formula; space group; system; theory; result; experiment
HgAg2SiSe3S; No. 31; -; r²SCAN+rVV10; "shear modulus G 13 GPa; E 36 GPa"; -
vanadium oxide V4O9; No. 62; -; r²SCAN; V/N 12 A^3/atom; volume 11.76 Å³/atom (diffraction)
lithium lutetium iodide Li3LuI6; No. 5; -; r²SCAN; incompressibility 12 GPa; -
GaInP2S8; No. 16; -; DD-r²SCANH with spin-orbit coupling; bandgap difference (lowest direct − fundamental, DD-r2SCANH) 0.00 eV; -
Th-Pt compound Th3Pt; No. 62; -; r²SCAN; net magnetic moment μ 0.0 Bohr magnetons per atom; -
Ba3Ti3O8; C2/m; -; r²SCAN, with independent particles; "thin-film extinction coefficient (k) at λ = 248 nm 1.16; n (film, λ = 248 nm) 2.34"; -
CaGa2GeN4; I-42m; -; r²SCAN; "max. principal κL (300 K, BTE, r2SCAN) 27.58 W m-1 K-1; r2SCAN gain in phonon thermal conductivity at 300 K with all elements monoisotopic 2.8 %"; -
lead lanthanum sulfide PbLa2S4; No. 122; (211)-oriented surface; r²SCAN+rVV10; surface energy σ 0.8 J/m^2; -
FeCrTeO6; P42nm; -; r²SCAN+U; "r2SCAN+U full-QHA orientation-averaged linear expansion coefficient αL(300 K) 4.8 ×10⁻⁶ K⁻¹; degree of cancellation of the positive thermal expansivity contribution by negative-γ phonon modes at T = 300 K (Hubbard-corrected r2SCAN) 0.00 %"; -
Ga4ZnAs4S; No. 160; -; r²SCAN; max. principal κL (300 K, BTE, r2SCAN) 22.22 W m-1 K-1; -
ordered Mg0.25Cd0.75S; No. 31; -; HSE06; calculated min. direct gap 2.78 eV; -
SrCrO4; P21/c; -; r²SCAN; high-frequency dielectric constant ε∞ (r2SCAN) 3.38; -
Sc9Cd3O2; P-3m1; (10-11) surface; r²SCAN; surface energy σ 1.3 J/m^2; -
MgVO3; Cmcm; -; r²SCAN+U with the gap of HSE06, with independent particles; "thin-film extinction coefficient (k) at λ = 193 nm 0.15; n (film, λ = 193 nm) 2.40"; -
Na13Cd2; P-1; (221) surface; r²SCAN+rVV10; WF 3.0 eV; -
Ca3TeO6; No. 14; -; r²SCAN with the gap of HSE06, with independent particles; "thin-film extinction coefficient (k) at λ = 365 nm 0.00; n (film, λ = 365 nm) 1.88"; -
Tb2Ni2Zn; Immm; -; Meep, on r²SCAN; "wire-grid polarisation extinction ratio for 248 nm light 18.4 dB; wire grid polarizer transmission (248 nm) 43 %"; -
cubic double perovskite TaAlSr2O6; -; -; r²SCAN; net magnetic moment μ 0.0 Bohr magnetons per atom; -
PaPdGa5; P4/mmm; -; r²SCAN; net magnetic moment μ 0.0 Bohr magnetons per atom; -
X1-Lu2SiO5; -; -; r²SCAN; "κ_lat along the a axis at 300 K from the phonon Boltzmann equation in r2SCAN 3.00 W m-1 K-1; b-axis κl at T = 300 K obtained by solving the BTE with the r²SCAN functional 4.70 W m-1 K-1; lattice contribution to the c-axis thermal conductivity at 300 K from Boltzmann transport theory at the r2SCAN level 3.81 W m-1 K-1; phonon mean free path at which the normalized cumulative κL reaches 0.5 (BTE with r2SCAN, T = 300 K) 45.7 nm; mean κ_lat at 300 K with no phonon–isotope scattering (r2SCAN phonon BTE) 3.79 W m-1 K-1; four-phonon contribution to the total scattering rate of heat-carrying phonons at 300 K (BTE, r2SCAN) 8.2 %"; "Lu2SiO5 (monoclinic C, C2/c): thermal conductivity 5.3 W/(m K) (single crystal); Lu2SiO5 (monoclinic, C2/c): thermal conductivity 4.9 W/(m K) (single crystal, 303 K, undoped)"
BiAlB2O6; No. 148; carriers: electrons; HSE06; smallest same-k energy difference, up to 5 eV, between the lowest conduction band and the next near the conduction band minimum in HSE06 without spin-orbit interaction 0.16 eV; -
aluminum tantalum nitride AlTa7N8; No. 225; -; r²SCAN; incompressibility 338 GPa; -
CsSbO3; R-3; -; HSE06+D3; "calculated min. direct gap 4.80 eV; calculated Eg (with SOC) 4.58 eV; mass density 5.52 g/cm^3; decomposition energy ΔEd (compound minus competing phases) -8 meV atom⁻¹"; -
tungsten nickel boride WNiB2; No. 62; -; r²SCAN; "electron–phonon coupling constant times mean square phonon energy in r2SCAN 353 meV²; r2SCAN logarithmically averaged phonon energy ħω_log 22.1 meV; thermodynamic critical field μ₀H_c(T = 0 K) 0 mT"; -